{"compound": "Ga₂AlSb₃ (gallium aluminum antimonide)", "space_group": "Imm2", "method": "PBE", "calculated density [g/cc]": 4.888, "mean NN distance [Å]": 2.691, "length of lattice vector a [Å]": 4.406, "b lattice parameter [Å]": 13.20, "lattice parameter c [Å]": 6.212, "⟨d_NN⟩ (Sb site, 4-fold coordination) [Å]": 2.694}
{"compound": "VTaC₂ (vanadium tantalum carbide)", "space_group": "R-3m", "system": "+1.5% uniaxial strain along [0001]", "method": "TPSS", "N(E) within ~0.2 eV of E_F [states/eV per atom]": 0.409, "average Fermi velocity [10⁵ m/s]": 4.923, "energy relative to the unstrained structure [meV atom⁻¹]": 3.159, "tension-positive uniaxial stress [GPa]": 7.069}
{"compound": "MoReP₂Cl₂", "space_group": "Cm", "method": "PBE+D3(BJ)", "N(E) within ~0.2 eV of E_F [states/eV per atom]": 0.474}
{"compound": "half-Heusler NbCoSb", "space_group": "F-43m", "method": "r2SCAN", "volume [Å^3/atom]": 17.4}
{"compound": "Se", "space_group": "Pm-3m", "method": "r2SCAN", "N(E) within ~0.2 eV of E_F [states/eV per atom]": 0.473, "average Fermi velocity [10⁵ m/s]": 16.41}
{"compound": "ordered HfSn₀.₅Si₀.₅O₄", "space_group": "I-4m2", "method": "PBE", "calculated energy gap [eV]": 3.37}
{"compound": "Ga₆TeSe₂S₃", "system": "two-dimensional crystal, -1.6% uniaxial strain along a shortest lattice vector", "method": "r2SCAN", "remark": "doubtful", "CBM depth below vacuum [eV]": 3.83}
{"compound": "La₃Si₂ (lanthanum silicide)", "space_group": "P4/mbm", "system": "-2.4% biaxial strain in the (001) plane", "method": "r2SCAN", "strain along the (001) plane normal [%]": 1.780}
{"compound": "alpha-GaPO₄", "space_group": "P3₁21", "method": "HSE06@PBE", "calculated energy gap [eV]": 6.31, "experimental value": "band gap = 7.1 eV"}
{"compound": "ordered In₀.₅Al₀.₅P₀.₅Sb₀.₅", "space_group": "R3m", "system": "+1.5% biaxial strain in the (0001) plane", "method": "PBE", "N(E) within ~0.2 eV of E_F [states/eV per atom]": 0.060, "energy relative to the unstrained structure [meV atom⁻¹]": 3.590, "average in-plane stress (tensile positive) [GPa]": 1.502}
{"compound": "YAlO₃ (yttrium aluminum oxide)", "space_group": "R-3c", "system": "-3.6% uniaxial strain along [0001]", "method": "GW (G0W0 from PBE)", "calculated E_g^dir [eV]": 6.873}
{"compound": "Li₂BiNbO₆ (lithium bismuth niobium oxide)", "space_group": "R3", "system": "+1.5% uniaxial strain along [0001]", "method": "GLLB-SC", "remark": "doubtful", "hole effective mass m_h* harmonically averaged over directions [m_e]": 2.708}
{"compound": "SnHfSiO6", "space_group": "P2", "method": "SevenNet-l3i5 (machine-learned potential)", "remark": "without LO-TO splitting", "highest-frequency Γ mode without LO–TO splitting [1/cm]": 1023}
{"compound": "TiSi₂O₆", "space_group": "C222", "system": "+3% biaxial strain in the (001) plane, other dimensions held", "method": "rigid-ion Morse (force field)", "energy relative to the unstrained structure [meV atom⁻¹]": 20.61, "average in-plane stress (tensile positive) [GPa]": 6.750}
{"compound": "tetragonal PbTiO3", "space_group": "P4mm", "system": "+1.6% uniaxial strain along [001]", "method": "r2SCAN", "remark": "doubtful: it relaxed to a cell whose proportions differ from the given one's by over 8%", "calculated E_g^dir [eV]": 3.080}
{"compound": "MgCuO₂ (magnesium copper oxide)", "space_group": "P-6m2", "system": "+2% biaxial strain in the (0001) plane, other dimensions held", "method": "PBEsol+U", "calculated energy gap [eV]": 0.00}